SrAuP (P-6m2) was studied in r²SCAN, where its lattice parameter a equals 4.331 Å, its unit cell dimension c equals 12.83 Å, its theoretical density equals 7.544 g/cm^3 and its mean distance to the closest neighbouring atom equals 2.757 Å.
CSe2 (P42/mnm) (under 2 GPa) was studied in LDA, where its volume equals 22.7 Å³/atom.
Within GGA-PBEsol, TiCoGe (P-62m) is found to have a C13 of 148.5 GPa, a C33 of 279.2 GPa, a C44 of 105.4 GPa, a maximum local spin moment of 0.132 μB, a νH of 0.297 and a vL (polycrystal) of 6.404 km/s.
LaHfNO2 (Pmma) was studied in HSE06@PBE, where its calculated E_gap equals 2.50 eV. As measured, LaHfNO2 (Pnma) has a band gap of 3.35 eV.
BaScCoO6 (P312) was studied in r²SCAN, where its E_form equals -1.86 eV per atom.
Within PBE0-1/3, CdAl4P4Se (R3m) is found to have a calculated E_gap of 3.50 eV.
Within r2SCAN+D3(BJ), CdSnO2 (Pmm2) (at 8 GPa) is found to have a calculated lowest direct bandgap of 0.916 eV.
Within mTASK, orthorhombic FeSi2 (-2% biaxial strain parallel to (010)) is found to have a calculated lowest direct bandgap of 1.462 eV. When unstrained FeSi2 (β, Cmce) is measured, the smallest direct gap is 0.87 eV (77 K, optical measurements).
Within HSE, Pb2Cd2SnS5 (I4mm) (+1% biaxial strain parallel to (110)) is found to have a volume of 24.6 Å³/atom.
ordered Hg0.5Zn0.5Se0.75Te0.25 (C2) was studied in HSE (remark: doubtful: it includes the strain energy of another functional's geometry), where its E_form equals -0.54 eV per atom.
Within GGA-PBEsol, Y2Mn3CoSi4 (P-4m2) is found to have an E_form of -0.72 eV per atom.
ordered Hf0.5Ti0.5Rh3 (P4/mmm) (-2.4% biaxial strain parallel to (001)) was studied in PET-MAD-S 1.6 (machine-learned potential), where its volume equals 14.2 Å³/atom.